Simulation summary

At the PBEsol level, orthorhombic Ni5Sn in Cmmm, orthorhombic shows a V/N of 11.7 Å³ per atom.

According to r2SCAN, monoclinic YSc5Ni2Zn4 in C2/m, monoclinic has a V/N of 18.1 Å³ per atom.

At the PBEsol level, cubic Mo6NiGa in Pm-3, cubic shows a V/N of 14.5 Å³ per atom.

According to PBEsol, orthorhombic Ti3MoSi4 in Pmmm, orthorhombic has a V/N of 14.2 Å³ per atom.

According to HSE06+D3, trigonal GeGaBiSe in P3m1, trigonal has a V/N of 28.7 Å³ per atom.

According to r2SCAN, orthorhombic Ta2NbMoCo2 in Fmm2, orthorhombic has a V/N of 15.0 Å³ per atom.

At the PBEsol level, hexagonal Zr3Ru2Sn3 in P-62m, hexagonal shows a V/N of 19.6 Å³ per atom.

According to PBEsol, monoclinic Ca2Ni3O8 in C2/m, monoclinic has a V/N of 11.0 Å³ per atom.

At the r2SCAN level, Rb2MnI6 in Fm-3m shows a V/N of 40.6 Å³ per atom.

At the r2SCAN level, rhombohedral Ti2GaC in R-3m, rhombohedral shows a V/N of 13.6 Å³ per atom.

According to PBEsol, tetragonal Sc2InN3 in I4/mmm, tetragonal has a V/N of 11.6 Å³ per atom.

At the PBEsol level, Cd2Hg4S3Se3 in Cm shows a V/N of 27.0 Å³ per atom.

According to HSE06, Au3Bi3In2 in Pmmm has a V/N of 24.4 Å³ per atom.

According to r2SCAN, tetragonal Mg3MnO4 in I4/mmm, tetragonal (remark: not the ground state) has a V/N of 9.8 Å³ per atom.

According to PBEsol, tetragonal Sc3RhNi2 in P4/mmm, tetragonal has a V/N of 15.6 Å³ per atom.

At the PBEsol level, triclinic CoIrSb2O8 in P-1, triclinic shows a V/N of 11.2 Å³ per atom.

At the MACE-MPA-0 (machine-learned potential) level, rhombohedral Mn2AuC in R-3m, rhombohedral shows a V/N of 12.3 Å³ per atom.

According to MACE-MPA-0 (machine-learned potential), cubic K3CrH6 in Fm-3m, cubic has a V/N of 15.1 Å³ per atom.

At the MACE-MPA-0 (machine-learned potential) level, monoclinic Mn2Sn3O8 in C2/m, monoclinic shows a V/N of 13.5 Å³ per atom.

According to PBEsol, orthorhombic Mg2TiCuZn2CdSi2 in Amm2, orthorhombic has a V/N of 16.0 Å³ per atom.

In the lab, InI2 (Pnna) shows a volume of 42.98 Å³/atom (diffraction). At the PET-OMAD-S (machine-learned potential) level, orthorhombic InI2 (indium diiodide) in Pnna, orthorhombic shows a V/N of 40.8 Å³ per atom.

According to r2SCAN, orthorhombic PtPdSi in Amm2, orthorhombic has a V/N of 14.3 Å³ per atom.

At the PBEsol level, orthorhombic Ca4BiTe2Br in Cccm, orthorhombic shows a V/N of 31.1 Å³ per atom.

At the MACE-MPA-0 (machine-learned potential) level, Pd3Zn2O8 in C2/m shows a V/N of 11.8 Å³ per atom.

At the MS-PBEl level, cubic SrCaScCuO6 in F-43m, cubic shows a V/N of 12.1 Å³ per atom.

According to PBEsol, Ti8Cd2CuAg in Pmm2 has a V/N of 16.7 Å³ per atom.

According to r2SCAN+D3(BJ)-ATM, SrGaAlSe4 in P4/nbm has a V/N of 26.6 Å³ per atom.

According to r2SCAN, tetragonal Ta8V8Fe5Co3 in P422, tetragonal has a V/N of 14.0 Å³ per atom.

At the r2SCAN level, Fe3C-type Pt3Si shows a V/N of 14.8 Å³ per atom.

According to rVV10, Ca2Mn3ReO16 in Cm has a V/N of 14.9 Å³ per atom.

According to rev-vdW-DF2, monoclinic Sn2PtS2Se4 in Cm, monoclinic has a V/N of 23.6 Å³ per atom.

At the PBEsol level, monoclinic Ba6ZnIn3Ge4 in C2, monoclinic shows a V/N of 32.4 Å³ per atom.